| compound | symmetry | case | theory | remark | result | expt. |
|---|---|---|---|---|---|---|
| As3 Ga5 N1 P1 | Cm | - | HSE06 | - | calculated direct band gap 0.601 eV | - |
| Cs2ZrCl4Br2 | C2/m | (110) surface, 12.7 Å film | PBEsol | - | calculated direct band gap 3.236 eV | - |
| NiBaO3 | #186 | (11-20) facet, 8.4 Å film | PBEsol | - | calculated direct band gap 0.639 eV | - |
| silver chloride (AgCl) | P4$_2$/mnm | (110) facet, 12.5 Å thick film | PBEsol | doubtful: the cells may differ in a second way, such as a distortion that only some of them made, so their differences needn't come from the stated change | calculated direct band gap 1.451 eV | bulk AgCl (Fm-3m): smallest direct gap = 5.1 eV (roughly, at an unstated temperature, from the absorption edge) |
| Be1 Br3 Tl1 | C2/m | (001) facet, 21.7 Å thick film | PBEsol | - | calculated direct band gap 3.568 eV | - |
| silver copper sulfide (AgCuS) | Pnma | (100) facet, 15.9 Å thick film | sX-LDA | - | calculated direct band gap 0.864 eV | bulk AgCuS (room-temperature orthorhombic (beta), Cmc21): band gap = 0.9 eV (optical diffuse reflectance) |
| K3F2Br | Immm | - | PBEsol | - | calculated direct band gap 4.626 eV | - |
| Cd3 Te5 Zn2 | I$\bar{4}$m2 | - | HISS | - | calculated direct band gap 2.005 eV; directionally averaged hole effective mass (harmonic mean) 0.259 m_e | Zn0.40Cd0.60Te (alloy, F-43m): band gap = 1.84 eV (film, 4.5 K, exciton photoluminescence plus binding energy) |
| S4 Se1 Sr5 | C2/m | (100) facet, 6.1 Å thick film | r2SCAN | - | calculated direct band gap 0.926 eV | - |
| Cl6 K1 V1 | F$\bar{4}$3m | (110) facet, 13.6 Å thick film | HISS | - | calculated direct band gap 2.475 eV | - |
| As1 B4 P1 Sb2 | R3m | - | HSE06 | - | calculated direct band gap 2.007 eV; directionally averaged hole effective mass (harmonic mean) 0.232 m_e | - |
| Cl6 Li1 Pb1 Rb1 | P312 | - | HSEsol | - | calculated direct band gap 3.045 eV | - |
| rubidium metaphosphate (RbPO$_3$) | P2$_1$/c | - | r2SCAN+D3(BJ)-ATM | - | calculated direct band gap 6.148 eV | - |
| Cl2 Se2 Zr1 | C2/m | two-dimensional crystal, 1-layer | HSE06+D3 | - | calculated direct band gap 2.441 eV | - |
| Br1 Cl1 O2 Sc2 | Pmm2 | two-dimensional crystal, 1-layer | GW (G₀W₀@r2SCAN) | - | calculated direct band gap 7.177 eV | - |
| Cu1 La1 Se3 Sr1 | P2$_1$/m | (010) facet, 4.1 Å thick film | HSE06 | - | calculated direct band gap 2.853 eV | - |
| Cl2 O4 Sr1 | Ccce | two-dimensional crystal, 1-layer | r2SCAN+D3(BJ) | - | calculated direct band gap 3.421 eV | - |
| Ag1 Ga1 Se3 Zn1 | Cm | (010) facet, 8.0 Å thick film | HSE06 | - | calculated direct band gap 2.486 eV | - |
| Pb4 Se2 Sn1 Te3 | Cm | (010) facet, 6.7 Å thick film | HSE06 | doubtful: two programs disagree under PBEsol | calculated direct band gap 1.145 eV | - |
| Cd4 Hg1 S4 Se1 | Imm2 | (100) facet, 8.3 Å thick film | HSE06 | - | calculated direct band gap 2.121 eV | - |
| Ag2Se | Pnma | (010) surface, 7.2 Å film | HSE06 | - | calculated direct band gap 1.210 eV | bulk Ag2Se (β, orthorhombic, P212121): band gap = 0.15 eV (bulk) |
| K1 Na1 Se2 Zn1 | - | (001)-cut slab, thickness ≈ 8 Å, indices referred to the ordered cell | HISS | - | calculated direct band gap 3.219 eV | - |
| Ag1 Cd1 In1 Se3 | Cm | (010) facet, 10.7 Å thick film | HSE06 | - | calculated direct band gap 1.813 eV | - |
| lithium oxide (Li$_2$O) | P4$_2$/mnm | (001) facet, 4.6 Å thick film | evGW0@PBEsol | doubtful | calculated direct band gap 5.990 eV | - |